First-principles data

compound	space group	case	theory	remark	result	lab value
SiO2	Pna21	(100) surface, 5.1 Å film	MACE-MPA-0 (machine-learned potential)	-	surface energy per unit area 0.69 J m-2	SiO2 (amorphous): mean surface energy = 0.26 J/m² (296 K, total surface energy, anhydrous, heat of solution)
Ge2Sb2Se3S2	Cm	-	GGA-PBE	doubtful: it includes the strain energy of another functional's geometry	enthalpy of mixing ΔH_mix from the Cm end members Ge₂Sb₂Se₅ and Ge₂Sb₂S₅ 8.834 meV/atom	-
LaMn₂Si₂ (101)	I4/mmm	3.7 Å slab	PET-OMat-S (machine-learned potential)	-	surface energy per unit area 1.70 J m-2	-
CdI2-type GeI2	P-3m1	sheet, 1 layer	rev-vdW-DF2	-	average distance from each atom to its closest neighbor 3.014 Å; thickness between the outermost atoms 3.530 Å; a-axis length 4.232 Å	-
C11b NbSi2	I4/mmm	Mo substituting for Nb, 1 in 9	PET-OMat-S (machine-learned potential)	-	energy of substitution -0.22 eV	-
PdPtSi	P6̄2m	-	GGA-PBEsol	-	a-axis length 6.415 Å; length of lattice vector c 3.584 Å; D_calc 12.86 g/cm3; average distance from each atom to its closest neighbor 2.439 Å; closest atom–atom distance 2.379 Å	-
GeSb₂Se₂Te₂	R3m	-	rVV10	-	theoretical energy gap between occupied and unoccupied states 0.146 eV	-
Cd3ZnS3Se	Pm	Li substituting for Zn, 1 in 4	GGA-PBEsol	-	energy of substitution 0.42 eV	-
ordered Ta₀.₂₅Nb₀.₇₅NBr	P3m1	-	LDA	-	volume 16.6 A^3/atom	-
C₆Nb₂Ta₃W	P6̄2m	-	GGA-PBE	doubtful: it includes the strain energy of another functional's geometry	enthalpy of mixing ΔH_mix from the P6̄m2 end members TaNbC₂ and TaWC₂ 16.66 meV/atom	-
chalcopyrite AgAlS2	I-42d	Ga substituting for Al, 1 in 8	HSE06@PBE	-	theoretical largest gap near EF 3.019 eV; theoretical energy gap between occupied and unoccupied states 3.019 eV	undoped AgAlS2 (chalcopyrite, I-42d): band gap = 3.13 eV
Ge	P4₃2₁2	-	HSE	doubtful: the step to a band edge, which was taken from another method's bands, may not hold here	theoretical minimum direct band gap 0.752 eV	-
HfO₂	-	(100) slab, thickness ≈ 8 Å, S substituted for the outermost O	optB88-vdW	-	electron affinity (EA) 5.20 eV	-
half-Heusler DyNiSb	-	Hf at the Dy position (HfDy), 25% Hf-doped	GGA-PBEsol	-	a-axis length 6.216 Å; average of the 4 shortest interatomic distances from the doping site 2.568 Å; relative variation of the volume per atom -2.369 %	-
AsGa (110)	-	10.0 Å slab	PBE+D3(BJ)	-	IP 4.89 eV	ionisation energy = 5.47 eV ((110) face)
ordered Mg₀.₅Cd₀.₅SnO₃	R3	vanadium at the Sn position (site 1 of 2), site fraction 1/8	vdW-DF2	-	total magnetization of the cell 0.999 μB; largest atomic spin magnetic moment 0.899 μB	-
CaHgBi	F-43m	Mg substituting for Hg, 1 in 8	GGA-PBEsol	-	energy of substitution 0.15 eV	-
HgZn7Se8	Pm	-	PBE+D3(BJ)	-	theoretical band-gap energy 0.67 eV	-
rock-salt TaC	Fm-3m	(001) surface, 11.1 Å film	GGA-PBEsol	-	surface energy per unit area 1.82 J m-2	TaC (phase not stated): mean surface energy = 1.29 J/m² (1373 K)
TiSnS2Se2	Cm	sheet, 3 layers	LDA	-	Fermi-level density of states 0.204 states/eV per atom	-
ordered Si₀.₃₇₅Ge₀.₆₂₅	P4̄3m	-	GGA-PBEsol	-	polycrystalline transverse sound velocity 3.568 km/s; Debye temperature (elastic) 420.6 K	-
ordered InSe₀.₅S₀.₅	P6̄m2	-	HSE	-	theoretical largest gap near EF 1.349 eV; theoretical energy gap between occupied and unoccupied states 1.349 eV	-
AlB₂N₃	P3m1	-	PET-MAD-S 1.6 (machine-learned potential)	-	volume 7.4 A^3/atom	-
HfO₈W₃	C2/m	-	GGA-PBEsol	-	a-axis length 9.896 Å; lattice parameter b 5.582 Å; length of lattice vector c 4.953 Å; D_calc 10.41 g/cm3; average distance from each atom to its closest neighbor 1.985 Å; conventional unit-cell parameter β 90.57 °	-
FePd (101̄0)	P6₃/mmc	4.6 Å slab	PET-OMat-S (machine-learned potential)	-	surface energy per unit area 1.52 J m-2	-
INi₂P	Pmn2₁	-	GGA-PBE	-	volume 18.6 A^3/atom	-
HfSn₂	-	(0001) slab, thickness ≈ 13 Å	WC	-	work function 4.08 eV	-
In2BiP	P4mm	-	GGA-PBEsol	-	theoretical band-gap energy 0.00 eV	-
ordered AlP₀.₈₇₅As₀.₁₂₅	R3m	neutral vacancy on the Al sublattice (VAl) (site 4 of 8), calculated in a cell of 48 atoms	GGA-PBE	doubtful: the moment doesn't fit the electron count, so bands are partly filled on this k-mesh	total magnetization of the cell 2.009 μB; largest atomic spin magnetic moment 0.243 μB	-
AgAu₃In	P3m1	-	PET-OMat-S (machine-learned potential)	-	E_form -0.08 eV/atom	-
Pd₅Ti₃	P4/mmm	In at the Pd position (InPd) (next to 5 Pd and 5 Ti), site fraction 1/20	GGA-PBE	-	a-axis length 3.317 Å; length of lattice vector c 11.55 Å; average of the 10 shortest interatomic distances from the doping site 2.827 Å; relative variation of the volume per atom 1.200 %	-
ordered Sn₀.₅Ge₀.₅Se₂	P2/m	2D slab, 3L	PBE+D3(BJ)	-	IP 5.48 eV	-